| Crystal | Space group | System | Functional | Remark | Result | measured |
|---|---|---|---|---|---|---|
| GaScY | Pnma | - | PET-MAD-S 1.6 (machine-learned potential) | - | shear modulus (Hill average) 34.29 GPa; Young's modulus (Hill average) 88.12 GPa; Poisson's ratio (Hill average) 0.285; longitudinal speed of sound in a polycrystal 4.937 km/s; transverse speed of sound in a polycrystal 2.707 km/s; elastic Debye temperature 311.1 K | - |
| NiC2N2S2 | C2/m | Fe substituting for Ni, 1 in 4 | HISS | - | computed widest gap near the Fermi level 3.148 eV; computed gap between filled and empty levels 3.148 eV; net spin moment of the cell 8 μB; largest spin moment on one atom 1.771 μB | undoped NiC2N2S2 (C2/m): band gap = 2.5 eV (powder, diffuse reflectance) |
| Y3AlN | Pm-3m | Sn substituting for Al, 1 in 8 | DFT-PBEsol | - | substitution energy -1.06 eV | - |
| CuPtBa$_2$ | R3m | (11$\bar{2}$0) face, slab thickness = 4.4 Å | r²SCAN+SOC | doubtful: it includes the strain energy of another functional's geometry | surface energy 0.55 J/m² | - |
| Bi$_3$Hf$_4$Sc$_4$As | I4mm | - | PET-OMAD-S (machine-learned potential) | - | bulk modulus 86 GPa | - |
| CoFe$_4$ | P$\bar{3}$m1 | - | HSE12 | - | computed band gap 0.00 eV | - |
| Ba3MgFe2O9 | P-3m1 | neutral Fe vacancy, 30-atom cell, from the pure elements | DFT-HSE06 | doubtful: it includes the strain energy of another functional's geometry | formation energy 8.15 eV | - |
| Fe$_2$NiSe$_4$ | - | film, in (001) orientation,, thickness ~10 Å, S replacing the outermost Se atoms | DFT-PBEsol | - | work function 5.15 eV | - |
| Cu$_2$C$_3$S$_3$ | P$\bar{1}$ | point defect Zn$_{Cu}$ (site 3 of 3), sublattice concentration 1/8 | DFT-HSE06 | doubtful: the average over energy may be far from the value at the Fermi level itself, and can even change the other way | density of states within about 0.4 eV of the Fermi level 0.110 states/eV per atom | - |
| IrLiF$_6$ | R$\bar{3}$ | - | DFT-r2SCAN | - | density of states within about 0.4 eV of the Fermi level 0.423 states/eV per atom; spin polarisation near the Fermi level -99.67 %; largest spin moment on one atom 1.040 μB | - |
| Pt$_3$Mn$_2$Ti | Cmmm | (010) face, slab thickness = 11.8 Å | DFT (LDA) | not the ground state; doubtful: it includes the strain energy of another functional's geometry | surface energy 2.70 J/m² | - |
| Ti2NbVO8 | Imm2 | (010) surface, 9.8 Å film | CHGNet 0.3.0 (machine-learned potential) | - | surface energy 0.41 J/m² | - |
| NbTa$_2$C$_3$ | P$\bar{3}$m1 | - | PET-OMAD-S (machine-learned potential) | without LO-TO splitting | highest zone-center phonon frequency 683 cm⁻¹ | - |
| W$_2$S$_2$SeTe | P3m1 | point defect Sb$_{Te}$ (site 1 of 2), sublattice concentration 1/8 | r²SCAN+rVV10 | - | lattice constant a 3.270 Å; lattice constant c 26.38 Å; mean distance from the doped site to its 3 nearest neighbours 2.764 Å; change in volume per atom -0.466 % | - |
| Al$_3$Ga$_3$B$_2$P$_8$ | R3m | point defect Se$_{P}$ (site 1 of 8), sublattice concentration 1/24 | DFT-r2SCAN | - | substitution energy 0.50 eV | - |
| CoW$_2$ | I4/mcm | - | OFR2 | doubtful: it includes the strain energy of another functional's geometry | formation energy 0.01 eV per atom | - |